DFT results

We ran DFT (PBEsol) on ilmenite-type magnesium metastannate (biaxial ε<sub>∥</sub> = -1%, (0001) plane) and found that its lattice constant a is 5.226 Å, its lattice constant c is 14.20 Å, its density is 5.664 g/cm³, its mean distance to the nearest neighbour is 2.035 Å, its shortest distance from O to its first shell of neighbours is 2.032 Å and its longest distance from O to its first shell of neighbours is 2.177 Å. In the lab, unstrained MgSnO3 (rhombohedral, R-3) shows a = 5.234 Å. We ran DFT (r2SCAN) on HfTiO<sub>4</sub> (hafnium titanate) in Pmmm and found that its lattice constant a is 3.098 Å, its lattice constant b is 6.649 Å, its lattice constant c is 6.685 Å, its density is 7.002 g/cm³, its mean distance to the nearest neighbour is 2.001 Å and its shortest distance from Hf to its first shell of neighbours is 2.030 Å. In experiments on HfTiO4 (Pbcn), the density is 7.21 g/cm³. We ran DFT (PBEsol) on W2NbMoGe2Si6 in Pm (+2% biaxial strain in the (001) plane) and found that its lattice constant a is 6.617 Å, its lattice constant b is 3.300 Å, its lattice constant c is 7.939 Å, its density is 8.338 g/cm³, its mean distance to the nearest neighbour is 2.607 Å and its shortest distance from W to its first shell of neighbours is 2.589 Å. We ran DFT (PBE) on SmNdFe<sub>17</sub> in R3m and found that its lattice constant a is 8.539 Å and its lattice constant c is 12.47 Å. When PdNiSi<sub>2</sub> in Pmn2<sub>1</sub> (+1% uniaxial strain parallel to [001]) is calculated with DFT-LDA, the lattice constant a is 3.355 Å, the lattice constant b is 5.336 Å, the lattice constant c is 5.842 Å, the density is 7.027 g/cm³, the mean distance to the nearest neighbour is 2.321 Å and the shortest distance from Si to its first shell of neighbours is 2.319 Å. When YCoGa<sub>5</sub> in P4/mmm (pressurized to 6 GPa) is calculated with DFT (PBE), the lattice constant a is 4.141 Å, the lattice constant c is 6.705 Å, the density is 7.169 g/cm³, the mean distance to the nearest neighbour is 2.574 Å, the shortest distance from Co to its first shell of neighbours is 2.432 Å and the longest distance from Co to its first shell of neighbours is 2.432 Å. When YCoGa5 (HoCoGa5-type tetragonal, P4/mmm) at ambient pressure is measured, a = 4.213, c = 6.793 Å (single crystal, 296 K, single-crystal X-ray diffraction). We ran DFT (PBEsol) on Al<sub>5</sub>InAs<sub>3</sub>P<sub>3</sub> in P1 (+3.6% uniaxial strain parallel to [100]) and found that its lattice constant a is 7.146 Å, its lattice constant b is 6.849 Å, its lattice constant c is 6.924 Å, its density is 3.448 g/cm³, its mean distance to the nearest neighbour is 2.415 Å and its shortest distance from In to its first shell of neighbours is 2.535 Å. We ran PBE+U on KNiZn<sub>3</sub>F<sub>9</sub> in P-6c2 and found that its lattice constant a is 7.131 Å and its lattice constant c is 11.34 Å. We ran DFT (PBE) on hexagonal Co2PrSn9 in P6/mmm, #191 and found that its lattice constant a is 9.173 Å and its lattice constant c is 4.105 Å. When BeGeS3 in R3m (-0.8% biaxial strain in the (0001) plane) is calculated with PBE+D3(BJ), the lattice constant a is 3.395 Å, the lattice constant c is 27.56 Å, the density is 3.220 g/cm³, the mean distance to the nearest neighbour is 2.229 Å, the shortest distance from S to its first shell of neighbours is 1.960 Å and the longest distance from S to its first shell of neighbours is 2.409 Å. We ran DFT (PBEsol) on Fe<sub>5</sub>Ni in C2/m (-1.2% uniaxial strain parallel to [010]) and found that its lattice constant a is 8.893 Å, its lattice constant b is 2.805 Å, its lattice constant c is 5.608 Å, its density is 8.455 g/cm³, its mean distance to the nearest neighbour is 2.426 Å and its shortest distance from Fe to its first shell of neighbours is 2.425 Å. We ran DFT (PBE) on VMoSe<sub>2</sub> in P-3m1 (remark: doubtful) and found that its lattice constant a is 3.370 Å, its lattice constant c is 6.634 Å, its density is 7.758 g/cm³ and its mean distance to the nearest neighbour is 2.534 Å. We ran DFT (PBE) on GaAl<sub>3</sub>PAs<sub>3</sub> in R3m (biaxial ε<sub>∥</sub> = +1%, (0001) plane) and found that its lattice constant a is 4.056 Å, its lattice constant c is 39.15 Å, its density is 3.631 g/cm³, its mean distance to the nearest neighbour is 2.455 Å, its shortest distance from Al to its first shell of neighbours is 2.390 Å and its longest distance from Al to its first shell of neighbours is 2.484 Å. When LiInC<sub>12</sub> in P6/mmm is calculated with DFT (PBE), the lattice constant a is 4.291 Å. When Ga<sub>4</sub>AlP<sub>5</sub> in I-4m2 is calculated with DFT (PBE), the lattice constant a is 3.896 Å, the lattice constant c is 27.51 Å, the density is 3.665 g/cm³ and the mean distance to the nearest neighbour is 2.383 Å. We ran DFT (PBEsol) on Ti<sub>2</sub>WMoSi<sub>4</sub> in Pmm2 (biaxial ε<sub>∥</sub> = +3%, (001) plane) and found that its lattice constant a is 3.141 Å, its lattice constant b is 8.246 Å, its lattice constant c is 4.555 Å, its density is 6.866 g/cm³, its mean distance to the nearest neighbour is 2.644 Å and its shortest distance from W to its first shell of neighbours is 2.630 Å.